Compound & Symmetry & System & Functional & Remark & Result & observed \\
\hline
hexagonal ordered W0.5Mo0.5SSe & P-6m2, No. 187 & at 6 GPa & PBE+D3(BJ) & - & minimum optical phonon frequency ω_min at the Γ point (imaginary modes negative) 47.90 cm⁻¹ & - \\
monoclinic ordered Mg0.2Zn0.8O & C2/m, No. 12 & -1.5% biaxial strain in the (001) plane & DFT-PBEsol & - & minimum optical phonon frequency ω_min at the Γ point (imaginary modes negative) 126.7 cm⁻¹; mean clamped-ion dielectric constant 4.861; static refractive index n(0) averaged over directions 2.205 & - \\
trigonal InGaAlAs3 & P3m1, No. 156 & - & AM05 & - & minimum optical phonon frequency ω_min at the Γ point (imaginary modes negative) 44.88 cm⁻¹ & - \\
rhombohedral LuInGa2O6 & R3, No. 146 & -1.6% biaxial strain in the (0001) plane & DFT-PBEsol & - & lattice strain perpendicular to the (0001) planes 1.445 % & - \\
MoReS2Se2 & P-6m2 & +1% biaxial strain in the (0001) plane & r²SCAN+D3(BJ) & - & V/N 18.9 Å^3/atom & - \\
KLaZr2O6 & Pmm2 & - & DFT-r2SCAN & doubtful & b 8.330 Å & - \\
Zn2Ge2AsP3 & C2 & at 1.5 GPa & DFT-r2SCAN & - & mh* (harmonic average over directions) 0.214 m₀ & - \\
Al4AsSb3 & P3m1 & - & PET-MAD-S 1.6 (machine-learned potential) & - & heat of formation -0.31 eV per atom & - \\
trigonal YLuAl2O6 & P-3m1, No. 164 & +1.6% biaxial strain in the (10-10) plane & HSE06@PBE & - & calculated min. direct gap 5.483 eV & - \\
hexagonal ordered NbS1.5Se0.5 & P-6m2, No. 187 & P-6m2 order with 20% unlike pairs & PBE+D3(BJ) & - & heat of formation -1.08 eV per atom & - \\
rocksalt tin(II) sulfide & Fm-3m, No. 225 & - & DFT-PBE & - & B0 55 GPa & SnS (alpha): bulk modulus 36.6 GPa \\
cubic PbTiO3 & Pm-3m & - & MACE-MPA-0+D3(BJ) (machine-learned potential) & without LO-TO splitting & highest phonon wavenumber at q = 0 (without LO–TO splitting) 476 cm⁻¹ & PbTiO3 (tetragonal, P4mm): highest zone-centre phonon 794 cm⁻¹ (single crystal, A1(LO3) mode, Raman) \\
SnTe2 & Fd-3m & +3% biaxial strain in the (001) plane & PBE+D3(BJ) & - & DOS within ~0.4 eV of EF 0.655 states/eV per atom; half-trace of the in-plane stress tensor (compression negative) 0.860 GPa & - \\
orthorhombic GaB3N4 & Imm2, No. 44 & at 3 GPa & GFN1-xTB (tight binding) & - & calculated min. direct gap 1.360 eV & - \\
tetragonal CrOsO6 & P4/mbm, No. 127 & +0.5% biaxial strain in the (001) plane & DFT-r2SCAN & - & lattice strain perpendicular to the (001) planes -0.045 % & - \\
tetragonal LaYGa2O6 & P4/mmm, No. 123 & - & SevenNet-0 (machine-learned potential) & without LO-TO splitting & highest phonon wavenumber at q = 0 (without LO–TO splitting) 715 cm⁻¹ & - \\
monoclinic yttrium tantalate & P21, No. 4 & +1.12% shear strain between [001] and [010] & PET-MAD-S 1.6+D3(BJ) (machine-learned potential) & - & total energy per atom referenced to zero strain 0.318 meV/atom; τ_shear 0.828 GPa & - \\
α-quartz silicon dioxide & - & +0.75% biaxial strain in the (11-20) plane & r²SCAN+D3(BJ) & - & calculated band gap Eg 6.48 eV & unstrained SiO2 (quartz, P3121): band gap 9.0 eV (approximate) \\
rhombohedral Al3V3N8 & R-3m, No. 166 & - & PET-MAD-S 1.6+D3(BJ) (machine-learned potential) & - & heat of formation -1.04 eV per atom & - \\
TiGe2 & I4/mmm & - & DFT-PBE & - & V/N 16.4 Å^3/atom & TiGe2 (Fddd): volume 15.97 Å³/atom (diffraction) \\
yttrium(III) chloride & - & freestanding sheet, +1.5% biaxial strain in its plane & HSE06@PBE & - & calculated band gap Eg 6.79 eV & - \\
NaCu3Ru2S6 & C2/m & +3.38% shear strain between [100] and [010] & DFT-PBE & - & average nearest-neighbor distance ⟨dNN⟩ 2.237 Å; shortest Na–neighbor distance in the first coordination shell 2.801 Å; distance from Na to its farthest first-shell neighbor 2.900 Å & - \\
8H-zinc(II) sulfide & - & +1% uniaxial strain along [0001] & DFT-r2SCAN & - & total energy per atom referenced to zero strain 0.648 meV/atom; uniaxial normal stress (compression negative) 1.252 GPa & - \\
FeB-type titanium monosilicide & Pnma, No. 62 & +2.4% biaxial strain in the (001) plane & DFT-r2SCAN & - & distance from Ti to its farthest first-shell neighbor 2.771 Å; lattice strain perpendicular to the (001) planes -1.180 % & - \\